formula & symmetry & theory & result & observed \\
\hline
monoclinic Y$_2$O$_3$ & C2/m, No. 12 & hybrid DFT (HSE06) & computed least direct gap 5.82 eV; computed band gap with spin-orbit coupling 5.60 eV & Y2O3 (Ia-3): band gap = 5.6 eV (approximate value), band gap = 5.6 eV (approximate) \\
Os2Si3 & P-4c2 & hybrid DFT (HSE06) & computed least direct gap 1.35 eV; density 11.14 g/cm³; energy above competing phases 34 meV/atom & Os2Si3 (Ru2Si3 type, orthorhombic, Pbcn): band gap = 2.3 eV (300 K, direct); Os2Si3 (orthorhombic, Pbcn): density = 11.15 g/cm³ (X-ray density) \\
cubic Sc$_3$Ga$_5$O$_{12}$ & Ia$\bar{3}$d, No. 230 & hybrid DFT (HSE06) & computed least direct gap 5.45 eV & - \\
trigonal Ba$_6$N$_3$H$_2$Br & P$\bar{3}$m1, No. 164 & hybrid DFT (HSE06) & computed least direct gap 2.00 eV & - \\
Li2ThN2 & P-3m1 & hybrid DFT (HSE06) & computed least direct gap 3.46 eV & - \\
orthorhombic KIO$_2$F$_2$ & Pca2$_1$, No. 29 & hybrid DFT (HSE06) & computed least direct gap 5.73 eV & - \\
monoclinic ZrSnF$_6$ & P2/c, No. 13 & hybrid DFT (HSE06) & computed least direct gap 5.03 eV & - \\
orthorhombic FeAs$_2$ & Pnnm, No. 58 & hybrid DFT (HSE06) & computed least direct gap 1.74 eV; computed band gap with spin-orbit coupling 1.31 eV & band gap = 0.2 eV (marcasite) \\
rhombohedral LaBiO$_3$ & R3c, No. 161 & hybrid DFT (HSE06) & computed least direct gap 4.50 eV; computed band gap with spin-orbit coupling 3.91 eV & - \\
orthorhombic BaSeF & Cmce, No. 64 & hybrid DFT (HSE06) & computed least direct gap 2.62 eV & - \\
alpha-BaZn$_2$As$_2$ & Pnma, No. 62 & hybrid DFT (HSE06) & computed least direct gap 0.72 eV; computed band gap with spin-orbit coupling 0.65 eV & BaZn2As2 (tetragonal ThCr2Si2-type (beta), I4/mmm): band gap = 0.23 eV (ceramic, four-probe dc conductivity) \\
monoclinic TiSe$_3$ & P2$_1$/m, No. 11 & r2SCAN+rVV10 & computed least direct gap 0.24 eV & - \\
tetragonal Ba$_2$CaSbO$_5$F & I4mm, No. 107 & hybrid DFT (HSE06) & computed least direct gap 5.00 eV & - \\
tetragonal ordered In$_{0.5}$Al$_{0.5}$Sb & P$\bar{4}$m2, No. 115 & hybrid DFT (HSE06) & computed least direct gap 1.27 eV; computed band gap with spin-orbit coupling 1.03 eV & - \\
rhombohedral AgCrSe$_2$ & R3m, No. 160 & hybrid DFT (HSE06) & computed least direct gap 1.92 eV; computed band gap with spin-orbit coupling 1.10 eV & band gap = 0.5 eV (ordered layered phase, single crystal, optical conductivity from reflectivity); AgCrSe2 (R3m): smallest direct gap = 0.84 eV (film, 100 nm, optical absorption edge) \\
orthorhombic Al$_4$CO$_4$ & Cmc2$_1$, No. 36 & DFT (r2SCAN) & computed least direct gap 4.48 eV & - \\
orthorhombic Sr$_3$As$_4$ & Fdd2, No. 43 & hybrid DFT (HSE06) & computed least direct gap 1.40 eV & - \\
tetragonal ordered In$_{0.2}$Al$_{0.8}$Sb & I$\bar{4}$, No. 82 & hybrid DFT (HSE06) & computed least direct gap 1.92 eV & - \\
tetragonal BeGeAs$_2$ & I$\bar{4}$2d, No. 122 & hybrid DFT (HSE06) & computed least direct gap 1.71 eV; computed band gap with spin-orbit coupling 1.18 eV & - \\
trigonal LiSbTeO$_6$ & P$\bar{3}$1c, No. 163 & hybrid DFT (HSE06) & computed least direct gap 4.55 eV & - \\
hexagonal Na$_2$S & P6$_3$/mmc, No. 194 & hybrid DFT (HSE06) & computed least direct gap 2.75 eV & - \\
langasite-type La$_3$Ga$_5$ZrO$_{14}$ & - & hybrid DFT (HSE06) & computed least direct gap 5.64 eV & - \\
hexagonal Ba$_5$Y$_2$Al$_2$ZrO$_{13}$ & P6$_3$/mmc, No. 194 & hybrid DFT (HSE06) & computed least direct gap 3.94 eV & - \\
GaAl(PO4)2 & P3121 & hybrid DFT (HSE06) & computed least direct gap 7.20 eV & - \\